Simulation summary

Task: estimate the PBE0 result for ordered In₀.₅Al₀.₅P₀.₅As₀.₅ (Pmm2, No. 25) (shear strain of +3% between the [100] and [001] directions).
Answer: computed band gap 2.43 eV

Task: estimate the PBEsol result for Si₄Ta₂TiV (P2/m, No. 10).
Answer: computed band gap 0.00 eV

Q: What does revPBE give for O₄TiV (I4₁md, No. 109)?
A: The computed band gap is 0.00 eV.

Q: What does HSE06@PBE give for InNbO₆Pb₂ (Amm2, No. 38)?
A: The computed band gap is 3.92 eV.

Task: estimate the HSE06@PBE result for ordered Ge₀.₂₅Si₀.₇₅O₂ (C2, No. 5) ((001)-plane biaxial strain: +2.4%).
Answer: computed band gap 6.75 eV

Q: What does PBE+D3(BJ) give for a free-standing 2D crystal of ordered AlTe₀.₂₅Se₀.₆₂₅S₀.₁₂₅?
A: The computed band gap is 1.84 eV.

Q: What does PBE give for a free-standing 2D crystal of ordered Sn₀.₅Ge₀.₅Se₁.₂₅S₀.₇₅?
A: The computed band gap is 0.41 eV.

Task: estimate the PBEsol result for ordered In₀.₄Al₀.₆P (Imm2, No. 44) (under biaxial strain of +2% in the (100) plane, other dimensions fixed).
Answer: computed band gap 1.18 eV

Experiment gives unstrained Nb2O5 (phase not stated) a band gap of 3.4 eV (approximate).
Q: What does HSE06@PBE give for Nb₂O₅ (Pbam, No. 55) (under biaxial strain of +1.5% in the (010) plane, other dimensions fixed)?
A: The computed band gap is 4.24 eV.

In the lab, unstrained Fe3Se4 (C2/m) shows a band gap of 0 eV (metallic, no gap).
Task: estimate the PBEsol result for Fe₃Se₄ (C2/m, No. 12) ((010)-plane biaxial strain: +0.8%).
Answer: computed band gap 0.00 eV

Q: What does HSEsol give for Pb₂S₄Se₂Ti (P3̄m1, No. 164)?
A: The computed band gap is 0.00 eV.

Q: What does r2SCAN give for TiCrCSi (R3m)?
A: The computed band gap is 0.00 eV.

Q: What does GW (G0W0@PBE) give for ClNPbZn (P3m1, No. 156)?
A: The computed band gap is 2.35 eV.

Q: What does PBE give for ordered Ta₀.₅Nb₀.₅N (Imm2, No. 44)?
A: The computed band gap is 0.43 eV.

In the lab, BaZr0.5Ti0.5O3 (alloy, Pm-3m) shows a band gap of 3.3 eV (diffuse reflectance).
Q: What does RPBE give for ordered BaZr₀.₅Ti₀.₅O₃ (P4/mmm, No. 123)?
A: The computed band gap is 2.27 eV.

Q: What does PBE0 give for S₆ScTi₂Tl (Pmm2, No. 25)?
A: The computed band gap is 1.55 eV.

Q: What does PBEsol give for AuNiO₂ (P6₃/mmc, No. 194) (uniaxial strain ∥ [11̄00]: -1.5%)?
A: The computed band gap is 0.00 eV.

Q: What does HSE06@PBE give for ordered W₀.₂₅Mo₀.₇₅Se₀.₅Te₁.₅ (P3m1, No. 156) (uniaxial strain ∥ [0001]: -1.5%)?
A: The computed band gap is 0.67 eV.

Q: What does HSE06@PBE give for SnGe2S2O4 (P1)?
A: The computed band gap is 2.94 eV.

Q: What does PBEsol give for Al₉Pt₂ (P2₁/c, No. 14) ((001)-plane biaxial strain: +0.75%)?
A: The computed band gap is 0.00 eV.

Q: What does rev-vdW-DF2 give for CPbSnTe (R3m, No. 160) (uniaxial strain ∥ [112̄0]: +1%)?
A: The computed band gap is 0.00 eV.

Q: What does GLLB-SC give for a sheet of Hf3Zr2S10?
A: The computed band gap is 2.44 eV.

Task: estimate the GW (G0W0@LDA) result for tetragonal O₃PbTi ((001)-plane biaxial strain: +2%).
Answer: computed band gap 3.11 eV

As measured, NbO6Pb2Sc (alloy, Pm-3m) has a band gap of 3.2 eV (optical absorption edge).
Task: estimate the HSE06 result for NbO₆Pb₂Sc (P4/mmm, No. 123).
Answer: computed band gap 2.43 eV

Task: estimate the LDA result for a free-standing 2D crystal of As₂Se₃.
Answer: computed band gap 1.35 eV

Task: estimate the HSE06 result for half-Heusler HfNiSi (P = 16 GPa).
Answer: computed band gap 1.02 eV

Task: estimate the PBEsol result for MgLaScO4 (I4mm).
Answer: computed band gap 2.73 eV

Task: estimate the HSE06@PBE result for SSe₃Sn₆Te₂ (Pm, No. 6) (lattice parameters set to Pb₆SSe₃Te₂ values).
Answer: computed band gap 0.43 eV

As measured, CoFe (phase not stated) at ambient pressure has a band gap of 0 eV (metallic, no gap).
Task: estimate the WC result for CoFe (Cmmm, No. 65) (P = 8 GPa).
Answer: computed band gap 0.00 eV

As measured, unstrained MgO (rocksalt, Fm-3m) has a band gap of 7.77 eV (300 K).
Task: estimate the GW (G0W0@PBE) result for MgO (Fm-3m) (-2.4% biaxial strain in the (111) plane).
Answer: computed band gap 7.28 eV

Experimentally, PbSe (Fm-3m) has a band gap of 0.27 eV (halite).
Q: What does HSE06 give for rock-salt PbSe (Fm3̄m, No. 225)?
A: The computed band gap is 0.88 eV.

Q: What does LDA give for CrN₃RuW (P3m1, No. 156)?
A: The computed band gap is 0.00 eV.